formula  symmetry  system  lab value  method  remark  result
Nb3Ta3Br16  Cm, no. 8  biaxially strained by -0.5% in the (001) plane  -  PBE+D3(BJ)  doubtful: the gap is so narrow that the bands may be crossed or inverted  calculated bandgap 0.06 eV
SnGeSi2O8  Pm, no. 6  -  -  DFT (LDA)  doubtful: it includes the strain energy of another functional's geometry  enthalpy of formation -2.48 eV/atom
Bi2Sb2Se3Te3  Cm, no. 8  -  -  PBE+D3(BJ)  -  calculated bandgap 0.20 eV
Zr3Hf  P63/mmc, no. 194  biaxially strained by -0.8% in the (0001) plane  -  PET-OMAD-S (machine-learned potential)  -  total energy per atom referenced to zero strain 1.332 meV/atom; ⟨σ∥⟩ (tension positive) -1.183 GPa
SC16 gallium(III) arsenide  -  -  GaAs (F-43m): highest zone-centre phonon = 269 cm⁻¹ (far-infrared ellipsometry)  Tersoff (force field)  without LO-TO splitting  ω_max(Γ) 317 cm⁻¹
Ru4SiGe  P-6m2, no. 187  -  -  DFT-PBE  -  net spin moment 0.15 μB per atom
Al8Se5S3  Cm, no. 8  -  -  r²SCAN+rVV10  doubtful  CBM effective mass 0.50 m_0
dipotassium tritelluride  Pnma, no. 62  +1.2% shear, axes [010] and [001]  -  BLYP  -  calculated bandgap 0.75 eV
Al2ScYN4  P2/m, no. 10  biaxially strained by -0.5% in the (001) plane  -  SevenNet-0 (machine-learned potential)  -  mean atomic volume 10.8 Å^3/atom
NiCoMn  P3m1, no. 156  -  -  DFT-PBEsol  -  mean atomic volume 10.7 Å^3/atom
RuVBa2O6  P4/mmm, no. 123  +3.6% shear, axes [100] and [001]  -  DFT-r2SCAN  doubtful  net spin moment 0.20 μB per atom
PbSiGe2  P3m1, no. 156  uniaxial strain ∥ [0001]: -1.5%  -  DFT-r2SCAN  -  lattice parameter a 4.192 Å; c-axis length 13.66 Å; density ρ 6.081 g/cm³; nearest-neighbor distance averaged over all atoms 2.490 Å; shortest Si–neighbor distance in the first coordination shell 2.372 Å; longest center-to-vertex distance in the Si coordination polyhedron 2.673 Å
tungsten trisulphide  Pm-3m, no. 221  -  -  GFN1-xTB (tight binding)  without LO-TO splitting  ω_max(Γ) 425 cm⁻¹
GeSi7  Cmm2, no. 35  pressure: 4.5 GPa  -  PET-OMAD-S (machine-learned potential)  -  mean atomic volume 20.4 Å^3/atom
MgZn2O3  Cm  +0.8% biaxial strain in the (001) plane  -  DFT (LDA)  -  longest center-to-vertex distance in the O coordination polyhedron 1.972 Å; out-of-plane strain normal to (001) -0.904 %
InSc6GaN8  C2/m, no. 12  -  -  WC  -  CBM effective mass 0.28 m_0
cubic K3Sb  Fm-3m  at 2 GPa  -  PBE+D3  doubtful  mh* (harmonic average over directions) 0.942 m_0
AuCsBr2Cl  Cm, no. 8  (100)-plane biaxial strain: +2%, cell clamped out of plane  -  DFT-PBEsol  -  mh* (harmonic average over directions) 0.159 m_0; total energy per atom referenced to zero strain 2.644 meV/atom; ⟨σ∥⟩ (tension positive) 0.716 GPa
NbTaP2  P3m1, no. 156  -  -  DFT-PBE  -  mean density of states in a window of roughly ±0.4 eV centred on EF 0.673 states/eV per atom
MoPtSe4  P2/m, no. 10  -  -  rev-vdW-DF2  -  mean atomic volume 21.2 Å^3/atom
Al5C3N  P63/mmc  -2% uniaxial strain along [0001]  unstrained Al5C3N (P63mc): volume = 11.22 Å³/atom (diffraction)  PET-MAD-S 1.6 (machine-learned potential)  -  mean atomic volume 11.0 Å^3/atom
VZr  Cmmm, no. 65  -  -  MACE-MPA-0 (machine-learned potential)  not the ground state  mean atomic volume 18.3 Å^3/atom
Zr5C2O3  R-3m, no. 166  -  -  MACE-MPA-0 (machine-learned potential)  -  single-crystal elastic constant C44 79.48 GPa; polycrystalline Poisson's ratio ν (Hill average) 0.331; polycrystalline longitudinal sound velocity 7.007 km/s; transverse elastic wave velocity in the polycrystal 3.525 km/s; Debye temperature from elastic wave velocities 504.0 K
CoNiCuIn  F-43m  -  -  MACE-MPA-0 (machine-learned potential)  without LO-TO splitting  ω_max(Γ) 204 cm⁻¹